Calculated properties

calcium fluoride [P4_2/mnm], (001)-plane biaxial strain: +1.2% | PBE | ΔE vs. the undeformed cell 1.416 meV per atom | ⟨σ∥⟩ (tension positive) 1.194 GPa
orthorhombic tungsten phosphide, -0.5% axial strain in the [100] direction | PBE | volume per atom 15 A^3/atom [experimental value: unstrained WP (Pnma): volume = 14.39 Å³/atom (diffraction)]
SnSSe, nanosheet, in the MoSSe lattice | HSEsol | calculated bandgap 0.0 eV
ZrTaCSi [R3m] | SevenNet-0 (machine-learned potential) | softest optical mode frequency at q = 0 (negative if unstable) 129.1 1/cm
Ag2Ga [P-62m], (0001)-plane biaxial strain: -0.5% | PBE | relative change in the (0001) interplanar spacing 0.365 %
Ga3PAs2 [P3m1] | WC | calculated bandgap 0.7 eV
palladium diphosphide [C2/c] | PBEsol | formation energy from the elements -0.5 eV/atom
Zn2STe [P3m1], +1.12% [1-100]/[11-20] shear strain | PBE | hole eff. mass (directional harmonic avg.) 0.237 m₀ | ΔE vs. the undeformed cell 0.244 meV per atom | shear stress component 0.288 GPa
GaScN2 [Cm] | PBE | calculated bandgap 2.2 eV
GeBi2Sb2Se7 [P3m1] | rVV10 | density 6.327 g/cc | ⟨dNN⟩ 2.896 Å | unit-cell parameter a 4.160 Å | unit-cell parameter c 22.54 Å | mean distance between the Se site and its first-shell neighbors 2.968 Å
Sn4PbSTe4 [R3m] | SevenNet-0 (machine-learned potential) | volume per atom 32 A^3/atom
Mn3SSe2 [C2/m], (010)-plane biaxial strain: +1.5% | LAK | magnetic moment 0.0 μB per atom
Zn7HgS8 [P3m1] | GLLB-SC | effective mass of electrons 0.19 m₀
InGa3S4 [P3m1] | LDA | C13 12.87 GPa | C33 42.81 GPa | C44 10.67 GPa
Th2Zn [I4/mcm] | PBEsol | softest optical mode frequency at q = 0 (negative if unstable) 46.64 1/cm
SiGe [I-4m2] | SCAN | formation energy from the elements 0.4 eV/atom
CuRuCoNi [F-43m] | PET-OMat-S (machine-learned potential) (remark: without LO-TO splitting) | highest Γ-point phonon frequency 241 1/cm
cubic CsHgCl3 [Pm-3m], -1.5% uniaxial strain along [110] | MACE-MPA-0 (machine-learned potential) | volume per atom 31 A^3/atom [experimental value: unstrained CsHgCl3 (Pm-3m): volume = 32.20 Å³/atom (diffraction)]
GeSn4C5 [R3m] | PBEsol | density 6.483 g/cc | ⟨dNN⟩ 1.971 Å | unit-cell parameter a 3.219 Å | unit-cell parameter c 52.01 Å | mean distance between the Sn site and its first-shell neighbors 2.671 Å
KO [P-62m] | PBEsol (remark: without LO-TO splitting) | highest Γ-point phonon frequency 865 1/cm [experimental value: KO (Cmce): highest zone-centre phonon = 762 cm⁻¹ (powder, Raman)]
Nb3S5Te, sheet | WC | calculated bandgap 0.0 eV
Ba3RhMn2O9 [R3m] | rSCAN | maximum site-projected spin moment 2.700 Bohr magnetons
In3Na5O4 [Pmm2], -0.5% uniaxial strain along [010] | r2SCAN | unit-cell parameter a 3.508 Å | length of lattice vector b 7.568 Å | unit-cell parameter c 8.034 Å | density 4.075 g/cc | ⟨dNN⟩ 2.242 Å | shortest In–neighbor distance in the first coordination shell 2.138 Å
LiZnF3 [Pnma] | r2SCAN | calculated bandgap 4.9 eV